Within DFT (r2SCAN), AlInN2 (R3m) (remark: doubtful) is found to have a mean clamped-ion dielectric constant of 5.747 and a directionally averaged long-wavelength refractive index of 2.397.

Within PBE+D3(BJ), tin substituting for gallium (site 4 of 4) in Ga₄TeSeS₂ (#156) (1 in 16) is found to have a length of lattice vector a of 3.807 angstrom, a unit-cell edge length c of 15.87 angstrom, an average of the 4 shortest interatomic distances from the doping site of 2.568 angstrom and a relative change in volume per atom of 1.204 %.

Zinc substituting for aluminum in AlBNSb (#160) (14.3% Zn) was studied in DFT-PBEsol, where its density of states N(E) averaged over approximately E_F ± 0.4 eV equals 0.125 states/eV per atom.

A (100) slab of TiBrCl (#129) (6.9 Å film) was studied in DFT-PBE, where its electron affinity equals 3.48 eV.

Within PBE0@PBE, a sheet of delta-GaSe (P63mc) (1 layer) is found to have a calculated electronic band gap of 3.55 eV. Experimentally, GaSe (P63mc) has a band gap of 2.3 eV (film, 3 layers, 77 K, scanning tunnelling spectroscopy).

Within LAK, a (110) slab of MgAgAs-type ScAuSn (20.7 Å film) (remark: doubtful: it includes the strain energy of another functional's geometry) is found to have a γ_surf of 1.23 J/m^2.

Iodine substituting for selenium in MoTaS₃Se (#156) (1 in 4) was studied in r2SCAN+rVV10 (remark: doubtful: it includes the strain energy of another functional's geometry), where its ΔE_sub equals 0.99 eV.

Within DFT-PBEsol, neutral antisite magnesium on the zinc sublattice (site 5 of 5) in MgCd₂Zn₅O₈ (#156) (48-atom cell) is found to have a mean outward relaxation of the nearest neighbours around the defect of 0.000 angstrom and a largest atomic shift in the host crystal of 0.015 angstrom.